Calculated properties

With PET-MAD-S 1.6 (machine-learned potential), we obtain for a neutral Cu vacancy (12-fold site) in ZrCu5 (space group P6/mmm) (36-atom cell, Cu-rich) a defect formation energy of 1.32 eV. With HSE06, we obtain for Cd replacing Ga (site 4 of 4) in ordered GaP0.875As0.125 (space group Fmm2, No. 42) (1 out of 24) (remark: doubtful) a substitution energy of 1.87 eV. With GFN1-xTB (tight binding), we obtain for Cl on a lattice site (site 1 of 2) in hexagonal graphite (C) (1 out of 48) a calculated gap between filled and empty levels of 0.000 eV. Calculations on HfZrO (space group P2/m, No. 10) with vdW-DF-cx yield a density of states within about 0.4 eV of the Fermi level of 0.318 states/eV per atom. Calculations on a neutral Pt vacancy (site 2 of 4) in SrPt4ZnSb (space group P-1) (42-atom cell) with r2SCAN yield a density of states within about 0.4 eV of the Fermi level of 0.338 states/eV per atom. Calculations on a neutral U antisite on the Cd site in UCdO4 (space group Cmmm, No. 65) (24-atom simulation cell) with PBEsol (remark: doubtful) yield a largest spin moment on one atom of 0.868 μB. Calculations on Mo replacing Ta in 1:2 ordered perovskite Ba3MgTa2O9 (1 out of 6) with PBEsol (remark: doubtful: differences from other cells or methods may come from unequal k-meshes, smearings or other settings) yield a largest spin moment on one atom of 0.477 μB. With LDA, we obtain for SnHgSe2 (space group R3m) a mean electron mass of 0.38 electron masses. Calculations on the Cs2AgBiCl6 (100) surface (space group I4/m, No. 87) (15.1 Å thin film) with PBEsol yield an electron affinity of 4.06 eV. With HSE06, we obtain for the FeCu8 (001) surface (space group I4/mmm, No. 139) (3.5 Å thin film) (remark: not the ground state; doubtful) a density of states within about 0.2 eV of the Fermi level of 0.311 states/eV per atom. Calculations on Pt replacing Cu (next to 4 Ag, 4 Co and 4 Cu) in CoAgCu3 (space group I4mm, No. 107) (1 out of 15) with PBEsol yield a density of states within about 0.4 eV of the Fermi level of 0.683 states/eV per atom, a spin polarisation near the Fermi level of -54.16 %, a net spin moment of the cell of 8.404 μB and a largest spin moment on one atom of 1.672 μB. Calculations on UN (space group Fm-3m, No. 225) with HSE06 (remark: doubtful) yield a volume of 14.2 Å³ per atom. In experiments on it, the volume is 14.56 Å³/atom (diffraction). Calculations on a neutral F vacancy in WPO4F (space group C2/c, No. 15) (28-atom simulation cell) with r2SCAN yield a mean outward shift of the defect site's first shell of neighbours of -0.707 Å and a largest shift of a host atom of 0.713 Å. With HSE06, we obtain for Sc4RhCu2Ga (space group R-3m) (remark: doubtful: it includes the strain energy of another functional's geometry) an energy of formation of -0.65 eV per atom. With HSE06, we obtain for a neutral V vacancy in FeVO4 (space group Imma) (24-atom cell, from the pure elements) (remark: doubtful: it includes the strain energy of another functional's geometry) a defect formation energy of 15.42 eV. Calculations on Pd2AsTe (space group P-6m2, No. 187) with HSEsol yield a density of states within about 0.2 eV of the Fermi level of 0.455 states/eV per atom. With HSE06, we obtain for TiNi5 (space group F-43m, No. 216) an energy of formation of -0.08 eV per atom. With HSE06, we obtain for the MgLaNi2As2 (11-20) surface (space group P-3m1, No. 164) (8.2 Å thin film) a calculated band gap of 0.00 eV. Calculations on a neutral S vacancy (3-fold site) in BaScAuS3 (space group Cmcm, No. 63) (36-atom simulation cell) with HSE06 yield a calculated widest gap near the Fermi level of 2.143 eV and a calculated gap between filled and empty levels of 2.143 eV. Calculations on a neutral As vacancy in GaBAs2 (space group I-42d) (64-atom cell, from the pure elements) with r2SCAN yield a defect formation energy of 3.75 eV. With PBEsol, we obtain for the TaMo3 (110) surface (space group Fm-3m, No. 225) (13.4 Å thin film) a surface energy of 3.12 J/m². Calculations on LaZrNbN3 (space group P21/m, No. 11) with WC (remark: doubtful: it includes the strain energy of another functional's geometry) yield an energy of formation of -1.80 eV per atom. Calculations on a neutral interstitial O atom in Ga2Al5As7 (space group Imm2, No. 44) (28-atom simulation cell) with r2SCAN yield a largest shift of a host atom of 0.528 Å. Calculations on the LaFeAl4 (001) surface (space group Pmma, No. 51) (20.7 Å thin film) with SevenNet-l3i5 (machine-learned potential) yield a surface energy of 0.82 J/m².